Simulation summary

MnHfO3 (R3c), biaxial ε∥ = -0.75%, (0001) plane by DFT-PBE (remark: doubtful) → conduction-band effective mass 2.03 mₑ
Al3P2As (P3m1), biaxial ε∥ = -1.6%, (0001) plane by MACE-MPA-0 (machine-learned potential) → V/N 21.0 Å3/atom
Sr3ZrTi2O9 (P-3m1), biaxial ε∥ = -1.5%, (11-20) plane by DFT-PBEsol → V/N 12.3 Å3/atom
ZrSn2S3Se3, two-dimensional structure, using the TiSn2S3Se3 cell parameters by DFT (r2SCAN) → harmonic average of the effective mass of holes over crystal directions 0.255 mₑ
PbAl2ZrO6 (P4/mmm) by MACE-MPA-0 (machine-learned potential) → V/N 10.6 Å3/atom
Cs2LiLaI6 (Fm-3m) by DFT-PBEsol → V/N 43.3 Å3/atom
ordered Mg0.375Zn0.625Te (Pmm2), ordered, space group Pmm2, 58% unlike pairs by DFT (r2SCAN) → V/N 30.4 Å3/atom
InGaO3 (Pnma) by MACE-MPA-0 (machine-learned potential) → V/N 10.9 Å3/atom; vs lab value: InGaO3 (P63/mmc): volume = 11.42 Å³/atom (diffraction)
ZrNbN2 (P4/mmm), -3.6% biaxial strain in the (110) plane, other dimensions held by DFT-PBE → wavenumber of the lowest-lying optical phonon at the Brillouin zone centre (negative if imaginary) 137.8 cm^-1
NiAl5 (Amm2) by EAM (force field) (remark: doubtful: it relaxed to a cell whose proportions differ from the given one's by over 8%) → Voigt–Reuss–Hill shear modulus 30.74 GPa, aggregate Young's modulus Y (VRH) 82.52 GPa
AgC6 (P6/mmm) by DFT (LDA) (remark: doubtful: it relaxed to a cell whose proportions differ from the given one's by over 8%) → V/N 12.0 Å3/atom
BiScAl2O6 (I-42m) by hybrid DFT (HSE06) → calculated band gap Eg 3.82 eV